Simulation summary

Task: estimate the PET-MAD-S 1.6 (machine-learned potential) result for caesium tetrabromozincate (#62) (+1.5% uniaxial strain along [010], other dimensions held).
Answer: E(ε) − E(0) 0.593 meV atom⁻¹ and uniaxial stress (tension positive) 0.315 GPa

Task: estimate the PBEsol result for Pt3Sn (#221) (on the lattice of VPt3).
Answer: mean nearest-neighbour (NN) spacing 2.735 Å and Sn-site bond length averaged over the 12 nearest neighbours 2.735 Å

Q: What does rVV10 give for B2NP (#187)?
A: The Voigt–Reuss–Hill shear modulus is 39.60 GPa, the modulus of elasticity (Hill average) is 103.3 GPa, the C11 is 414.5 GPa, the C12 is 224.5 GPa, the C13 is -0.04 GPa and the C33 is 34.15 GPa.

Task: estimate the SevenNet-0 (machine-learned potential) result for Zn6PAs3 (R-3m).
Answer: lowest optical phonon frequency at Γ (imaginary shown as negative) -57.17 cm^-1

Q: What does PBEsol give for HfLi8O6 (#148) (at 2.5 GPa)?
A: The directionally averaged hole effective mass (harmonic mean) is 1.265 mₑ.

Task: estimate the revPBE result for MnRuCo2Pb2 (P-3m1) (-0.75% uniaxial strain along [1-100]).
Answer: calculated VBM–CBM gap 0.00 eV

Task: estimate the PET-OMat-S (machine-learned potential) result for Cl6K2PbSn (#123) (remark: without LO-TO splitting).
Answer: top zone-centre optical mode 237 cm^-1

Q: What does SevenNet-0 (machine-learned potential) give for Ti2Zr (#191) (+1% biaxial strain in the (0001) plane)?
A: The E(ε) − E(0) is 0.664 meV atom⁻¹ and the average in-plane normal stress (+ tensile, − compressive) is 0.546 GPa.

Task: estimate the LDA result for Ba2S6TiV (#164) (-1.5% biaxial strain in the (11-20) plane).
Answer: length of lattice vector a 6.520 Å, c lattice constant 5.424 Å, ρ 4.644 g/cm³, mean nearest-neighbour (NN) spacing 2.520 Å, distance from titanium to the closest atom in its first coordination shell 2.370 Å and distance from Ti to its farthest first-shell neighbor 2.383 Å

Q: What does PET-OMAD-S (machine-learned potential) give for L10 NiZn (#123) (-1.6% biaxial strain in the (001) plane) (remark: without LO-TO splitting)?
A: The top zone-centre optical mode is 267 cm^-1.

Task: estimate the PET-OMat-S (machine-learned potential) result for Ag2CuSn (#11) (remark: without LO-TO splitting).
Answer: top zone-centre optical mode 161 cm^-1

Task: estimate the PET-OMat-S (machine-learned potential) result for AuInSn2 (P-3m1).
Answer: mean atomic volume 28.5 Å3/atom

Q: What does vdW-DF give for β-tin elemental silicon?
A: The mean atomic volume is 16.4 Å3/atom.
Experiment gives Si (Fd-3m) a volume of 20.02 Å³/atom (diffraction).

Task: estimate the HSE06@PBE result for MgO3Zn2 (#156) (-0.75% biaxial strain in the (0001) plane).
Answer: calculated VBM–CBM gap 3.00 eV
Experiment gives MgO3Zn2 (alloy, P63mc) a band gap of 3.99 eV (film, optical transmission).

Q: What does PBEsol give for Ga4PAs3 (Amm2) (-1.5% biaxial strain in the (001) plane)?
A: The directionally averaged hole effective mass (harmonic mean) is 0.116 mₑ, the E(ε) − E(0) is 3.880 meV atom⁻¹ and the average in-plane normal stress (+ tensile, − compressive) is -1.919 GPa.

Q: What does PBEsol give for zinc(II) sulfide (#194)?
A: The E_f is -0.52 eV atom⁻¹.
In the lab, ZnS (zinc blende, F-43m) shows a formation enthalpy of -203 kJ/mol, or -1.05 eV/atom (298 K).

Q: What does PBEsol give for C5PtSi5Sn (#156)?
A: The mean atomic volume is 12.3 Å3/atom.

Task: estimate the LDA result for an ultrathin sheet of Mo3SSe3Te2 (-0.5% biaxial strain in its plane) (remark: doubtful).
Answer: electron affinity χ 3.90 eV

Q: What does RPBE give for Ag2AsNaS4 (#121)?
A: The calculated minimum direct band gap is 1.310 eV.

Q: What does LDA give for Ru7Co (Pmmm)?
A: The net magnetization is 0.00 μ_B/atom.

Q: What does PBEsol give for AuHf2 (#139) (+1.5% biaxial strain in the (001) plane, other dimensions held)?
A: The mean nearest-neighbour (NN) spacing is 2.967 Å, the distance from gold to the closest atom in its first coordination shell is 2.967 Å and the distance from Au to its farthest first-shell neighbor is 3.257 Å.

Task: estimate the PBEsol result for CdLa2NiSb4 (#115).
Answer: E_f -0.71 eV atom⁻¹

Task: estimate the revPBE result for CCa4I2Te (#12).
Answer: calculated VBM–CBM gap 0.93 eV

Q: What does PW91+SOC give for Nb3Se6Ta (#6) (+2% biaxial strain in the (001) plane, other dimensions held)?
A: The N(E) within ~0.2 eV of E_F is 0.465 states/eV per atom.